Formula & Space group & System & Functional & Result & expt. \\
\hline
Mn9Pd10Ge8 & R3m, no. 160 & - & r2SCAN & bulk modulus 127 GPa & - \\
Ba6Mg2Sb2Te5 & R-3m, no. 166 & - & r2SCAN+rVV10 & ρ 4.93 g/cc; energy above the convex hull of competing phases 5 meV per atom; cohesive energy per atom 4.06 eV per atom & - \\
wurtzite SiC & - & (10-10) surface plane & r2SCAN+rVV10 & specific surface energy 2.83 J/m2 & SiC (phase not stated): mean surface energy = 2.8 J/m² (ceramic) \\
Ag2BeSiS4 & I-4 & - & r2SCAN & ρ 4.14 g/cc; cohesive energy per atom 3.91 eV per atom & - \\
fcc Ir & - & - & r2SCAN & shear modulus G 239 GPa; Young's modulus 593 GPa & shear modulus = 220 GPa (fcc), Young's modulus = 528 GPa \\
TaRe7Te8Se8Cl32 & P1, no. 1 & - & HSE06+D3 & mean atomic volume 26.8 Å³ per atom & - \\
lacunar spinel GaV4S8 & F-43m, no. 216 & - & HSE06 & computed min. direct gap 0.96 eV & band gap = 0.26 eV (cubic lacunar spinel, single crystal, 300 K, infrared reflectivity) \\
WCoB3 & Cmcm, no. 63 & (101) surface plane, nonmagnetic calculation & r2SCAN & specific surface energy 1.51 J/m2 & - \\